Computed values

crystal, symmetry, case, functional, remark, computed band gap [eV], experiment
hexagonal ScPtSn, P6₃mc, "(10-10) surface, 7.8 Å film", HSE12, -, 0.00, -
cubic ordered RuGe₀.₅Si₀.₅, Fm-3m, "(110) surface, 8.4 Å film", DFT-HSE06, -, 0.00, "bulk RuGe0.5Si0.5 (alloy, P213): band gap 0.2 eV (electrical transport)"
monoclinic ordered Ta₀.₆Nb₀.₄W, P2/m, "(110) surface, 9.5 Å film", r2SCAN+SOC, -, 0.00, -
tetragonal Al₂Te₅, I4/m, -, DFT-r2SCAN, -, 1.49, -
tetragonal TaNbNi₈Al₂, P-4m2, -, DFT-HSE06, -, 0.00, -
Zr2PtSi2Ge, -, "(100) film, about 8 Å thick (on the ordered crystal's own axes), with Ti for the outermost Ge", DFT-PBEsol, -, 0.00, -
orthorhombic TaMoSi, Pnma, -, DFT-r2SCAN, -, 0.00, -
orthorhombic Ga₂AlPAs₂, Imm2, "(010) surface, 17.8 Å film", MS2, -, 1.11, -
tetragonal Zr₆MoRh, I4/mmm, "(100) surface, 11.6 Å film", WC, -, 0.00, -
SrTa2O6, P-31m, -, HSEsol+SOC, -, 5.99, SrTa2O6 (phase not stated): band gap 4.4 eV (powder)
InGa4P2As3, I-4m2, "(100) surface, 8.0 Å film", DFT-HSE06, -, 1.68, -
TaCrAlC, -, "(10-10) thin film, about 8 Å thick (on the ordered crystal's own axes), with Si for the outermost Al", HISS, -, 0.00, -
VRu3, Cmcm, -, HISS, -, 0.00, -
Ti2Co7, -, "(001) film, about 12 Å thick", DFT-PBEsol, -, 0.00, -
CuInSn, -, "(101) thin film, about 11 Å thick ({111} on the underlying cubic axes), with Pd for the outermost In", DFT-HSE06, -, 0.00, -
rhombohedral Pt₂PdGe₄, R-3m, "(10-11) surface, 10.2 Å film", HISS, -, 0.00, -
Fe₅WSi₄, -, "(110) thin film, about 8 Å thick (on the ordered crystal's own axes), with Os for the outermost Fe", DFT-HSE06, -, 0.00, -
orthorhombic Ag₂TiTe₃, Cmc2₁, -, DFT-PBEsol, doubtful: the gap is so narrow that the bands may be crossed or inverted, 0.12, -
triclinic Y₈TeSeS₈, P-1, -, BEEF-vdW, -, 0.00, -
wurtzite-derived Mg₂SbN₃, Cmc2₁, "(100) surface, 10.3 Å film", vdW-DF3-opt2, -, 1.53, -
monoclinic AgInZrTe₃, P2₁/m, "(010) surface, 4.1 Å film", DFT-HSE06, -, 1.63, -
Ru3Mo3Ni2, P4mm, -, DFT-r2SCAN, -, 0.00, -
Hf3Sb, I-4, "(100) surface, 11.1 Å film", DFT-HSE06, -, 0.00, -
trigonal TaNbAgS₄, P3m1, "nanosheet, 2 layers", HSE03+SOC, -, 0.00, -
PbSbO₂I, -, "(110) thin film, about 11 Å thick (on the ordered crystal's own axes), with Cl for the outermost I", DFT-HSE06, -, 3.35, -
monoclinic Mg₃Ag₂Ga₉, C2/m, "(010) surface, 9.6 Å film", DFT-PBEsol, -, 0.00, -
hexagonal SnZnS₂, P6₃mc, "nanosheet, 3 layers", rVV10, -, 0.00, -
tetragonal ordered Hf₀.₆Zr₀.₄C, I4/mmm, -, HISS, -, 0.00, -
Pt₃S₂Te₄, -, nanosheet, DFT-HSE06, -, 0.87, -
trigonal PtCu₂, P-3m1, "(10-10) surface, 9.2 Å film", DFT-HSE06, -, 0.00, -
NiAs-type BaO, P6₃/mmc, "(10-10) surface, 6.5 Å film", DFT-HSE06, -, 1.94, bulk BaO (Fm-3m): band gap 4.2 eV (single crystal)
tetragonal Ti₂Nb₃N₅, I4/mmm, "(110) surface, 6.5 Å film", DFT-r2SCAN, -, 0.00, -